[DFT-PBEsol] V2LiO4 (Fd-3m), -1.5% uniaxial strain along [001]: average volume per atom = 9.6 Å³/atom [observed: unstrained V2LiO4 (Fd-3m): volume = 10.00 Å³/atom (295 K, diffraction)]
[DFT-PBEsol] wurtzite GaAs (P6_3mc): average volume per atom = 22.7 Å³/atom [observed: GaAs (F-43m): volume = 22.59 Å³/atom (diffraction)]
[DFT (LDA)] Al3Ga5As4Sb4 (Cm), -1% uniaxial strain along [100]: distance from Sb to its farthest first-shell neighbor = 2.634 Å, average transverse strain = 0.233 %
[PBE+D3(BJ)] In2TeP (Imma), at 8 GPa: theoretical E_g = 0.00 eV
[DFT-PBE] VMo3S4Se4 (P3m1): density of states within about 0.4 eV of the Fermi energy = 0.144 states/eV per atom, spin polarisation near the Fermi level = -19.11 %, maximum local spin moment = 0.772 Bohr magnetons
[DFT-r2SCAN] Sc2O3 (R-3): theoretical minimum vertical band gap = 4.811 eV [observed: Sc2O3 (Ia-3): band gap = 6.3 eV]
[DFT-PBE] Mn2CuAgSb2 (P-4m2), +0.75% biaxial strain in the (001) plane: magnetization M = 0.00 Bohr magnetons per atom
[DFT-r2SCAN] CdSbS2Br (C2/m), +3% uniaxial strain along [100]: ΔE vs. the undeformed cell = 2.818 meV/atom, uniaxial stress (tension positive) = 1.172 GPa
[PBE+D3] 4H-SiC (P63mc), started as P63mc (remark: doubtful: it includes the strain energy of another functional's geometry): formation energy per atom = -0.29 eV/atom [observed: formation enthalpy = -66.6 kJ/mol (4H)]
[SCAN] CoFe3B4 (Imm2), +1% uniaxial strain along [100]: density of states within about 0.2 eV of the Fermi energy = 0.379 states/eV per atom, spin polarisation near the Fermi level = -42.24 %, maximum local spin moment = 2.012 Bohr magnetons, ΔE vs. the undeformed cell = 0.937 meV/atom, uniaxial stress (tension positive) = 3.647 GPa
[PBE+D3(BJ)] SnCa6GeO2 (P4/mmm) (remark: doubtful): C44 = 53.58 GPa, Poisson's ratio from the Hill-averaged bulk and shear moduli = 0.178, v_L (polycrystal) = 5.942 km s⁻¹, transverse wave speed c_T in a polycrystalline solid = 3.718 km s⁻¹, θ_D^el = 441.0 K
[PET-OMat-S (machine-learned potential)] Ru2CaSrO6 (Fm-3m): incompressibility = 154 GPa